DFT results

## ZnGeN2 (space group #122), temperature: 300, bands: hse06, carriers: holes, doping: 19
derived from HSE06 and from r²SCAN's bands fitted to HSE06's (with spin-orbit coupling) results
calculated band gap with spin-orbit coupling: 3.00 eV
lab value: ZnGeN2 (Pna21): band gap 3.42 eV (powder)

## MnCd2 (space group #71)
r2SCAN results
magnetic moment: 0.0 μB/atom

## Hf2ZrN (021) surface (space group #65)
r2SCAN results
surface energy: 2.2 J/m2

## Ba4Zr3TiO12 (space group #123)
r2SCAN results
bulk modulus: 166 GPa

## PbTa2O6 (space group C2/c)
r2SCAN results
calculated band gap: 3.7 eV

## Bi4Sc2In6Ga4O21 (space group #8), wavelength: 633, thickness: 10
r2SCAN results
contrast of the reflectance between polarisations at 633 nm: 14 points
mean absorption of a small sphere in water from 400 to 700 nm: 14.4 μm² per μm³
mean absorption of a small sphere in water from 700 to 1350 nm: 30.4 μm² per μm³
mean ε2 of the transitions between bands from 800 to 2500 nm: 0.9

## VNiH3 (space group Cmcm)
r2SCAN results
density: 5.53 g/cm³
energy above competing phases: 61 meV/atom
cohesive energy: 3.37 eV/atom
states at Fermi level: 0.38 per eV per atom

## Sc14Ni3Ga3 (space group P42/nmc)
r2SCAN results
formation energy: -0.4 eV/atom